Computed values

GGA-PBE gives FePdSb$_6$ [C2/m] an energy of formation of -0.2 eV per atom.
PBE+U predicts that SrCdCr$_4$O$_8$ [Immm] has an energy of formation of -2.2 eV per atom.
GGA-PBE gives RuCo [Pm$\bar{3}$m] an energy of formation of 0.3 eV per atom.
GGA-PBE predicts that Mg$_3$SnO$_4$ [C2/m] has an energy of formation of -2.1 eV per atom.
PBE+U gives Ba2CoAlO5 [Imma] an energy of formation of -2.7 eV per atom.
GGA-PBEsol predicts that LiAlHf$_2$O$_6$ [Pmm2] has an energy of formation of -3.0 eV per atom.
GGA-PBEsol predicts that AuMg [P6$_3$/mmc] has an energy of formation of -0.4 eV per atom.
rev-vdW-DF2 gives Au2In [P63/mmc] an energy of formation of -0.1 eV per atom.
GGA-PBE gives NbFeSi [Pnma] an energy of formation of -0.6 eV per atom.
BLYP predicts that ScInN2 [P3m1] (remark: doubtful: it includes the strain energy of another functional's geometry) has an energy of formation of -1.0 eV per atom.
PW91 gives PdSi (palladium monosilicide) [Fm$\bar{3}$m] an energy of formation of -0.1 eV per atom. As measured, PdSi (Pnma) has a formation enthalpy of -57.7 kJ/mol (298 K).
GGA-PBEsol gives 33R-silicon carbide an energy of formation of -0.3 eV per atom. As measured, SiC (phase not stated) has a formation enthalpy of -15 kcal/mol (298 K).
DFT-LDA gives Co$_3$GeSi$_4$ [R3] an energy of formation of -0.2 eV per atom.
GGA-PBEsol predicts that Mn$_2$PBr [R$\bar{3}$m] (remark: not the ground state) has an energy of formation of -0.2 eV per atom.
optB88-vdW gives In$_3$Ga$_2$P$_2$As$_3$ [R3m] (remark: doubtful: it includes the strain energy of another functional's geometry) an energy of formation of -0.2 eV per atom.
r2SCAN+rVV10 gives ZrTiN$_2$ [P$\bar{6}$m2] an energy of formation of -1.9 eV per atom.
r2SCAN meta-GGA gives FeNi$_2$Sn$_3$ [Cmmm] (remark: doubtful: it includes the strain energy of another functional's geometry) an energy of formation of 0.0 eV per atom.
PBE+D3(BJ) predicts that V$_2$S$_3$Se [P$\bar{6}$m2] has an energy of formation of -0.9 eV per atom.
WC gives LaYAl$_2$O$_6$ [P3m1] (remark: doubtful: it includes the strain energy of another functional's geometry) an energy of formation of -2.9 eV per atom.
PET-OMAD-S (machine-learned potential) gives Ta$_6$AlSnC$_4$ [P$\bar{6}$m2] an energy of formation of -0.6 eV per atom.
GGA-PBEsol gives MgZn$_3$O$_4$ [Cm] an energy of formation of -1.8 eV per atom.
GGA-PBE predicts that HfSiO$_4$ (hafnium silicate) [Cmmm] has an energy of formation of -3.0 eV per atom. In experiments on HfSiO4 (I41/amd), the formation enthalpy is -2050 kJ/mol (powder, 298 K, drop solution calorimetry).
GGA-PBE gives TaNb$_2$C$_3$ [P2/m] (remark: doubtful: it includes the strain energy of another functional's geometry) an energy of formation of -0.6 eV per atom.
GGA-PBE predicts that Li$_2$AgAl [F$\bar{4}$3m] has an energy of formation of -0.3 eV per atom.
GGA-PBEsol predicts that HfVO4 [I-4m2] has an energy of formation of -3.0 eV per atom.
SCAN gives CuSe2NbO7 [Cmcm] (remark: doubtful: it includes the strain energy of another functional's geometry) an energy of formation of -1.4 eV per atom.
optB88-vdW gives CoNi3Ge2Si2 [Pm] (remark: doubtful: it includes the strain energy of another functional's geometry) an energy of formation of -0.3 eV per atom.
GGA-PBEsol gives zinc-blende boron phosphide an energy of formation of -0.4 eV per atom. When it is measured, the formation enthalpy is -0.5985 eV/atom (cubic, 298 K).
GGA-PBE gives PbSnZr$_2$O$_6$ [P4/mmm] an energy of formation of -2.5 eV per atom.
revPBE gives cubic PbTiO3 [Pm-3m] (remark: doubtful: it includes the strain energy of another functional's geometry) an energy of formation of -2.1 eV per atom. In experiments on PbTiO3 (macedonite, P4mm), the formation enthalpy is -1198.7 kJ/mol (298.15 K).
PET-MAD-S 1.6 (machine-learned potential) gives ScGa2Al3N6 [Cm] an energy of formation of -1.3 eV per atom.
DFT-LDA gives PbP [C2/m] (remark: doubtful: it includes the strain energy of another functional's geometry) an energy of formation of 0.2 eV per atom.